PBEsol predicts that F-site O in perovskite CsCdF3 (O doping level: 4.17%) has a computed widest gap near the Fermi level of 2.633 eV and a computed gap between filled and empty levels of 0.000 eV.
PBE predicts that Sr2ZrTiO6 (Fm-3m, No. 225) (remark: doubtful: the cell and its end members may not have kept one structure) has an energy of mixing from SrTiO3 and SrZrO3 in the Pm-3m structure of 1.437 meV/atom.
PBEsol predicts that a (0001) slab of Sr3CrN3 (P6_3/m, No. 176) (13.1 Å thick film) (remark: doubtful) has a density of states within about 0.2 eV of the Fermi level of 0.226 states/eV per atom.
PBEsol gives the (101) surface of defect stannite ZnIn2Se4 (I-42m) (10.2 Å film) a surface energy of 0.51 J/m².
revPBE gives a two-dimensional crystal of Sn3SiGeC3 (P3m1, No. 156) (1L nanosheet) (remark: doubtful: it includes the strain energy of another functional's geometry) a formation energy of 0.47 eV per atom.
HSE06@PBE predicts that wurtzite InP has a computed smallest direct gap of 1.395 eV. In the lab, InP (P63mc) shows a band gap of 1.42 eV (nanostructure, 300 K, photoluminescence).
PW91 gives a (1 0 0) slab of Na5Cl3I2 (C2/m, No. 12) (6.1 Å thick film) an ionization energy of 5.65 eV.
vdW-DF-cx predicts that a two-dimensional crystal of WMoS3Se (Cm, No. 8) (thickness of 2 layers) (remark: doubtful) has an electron affinity of 4.78 eV.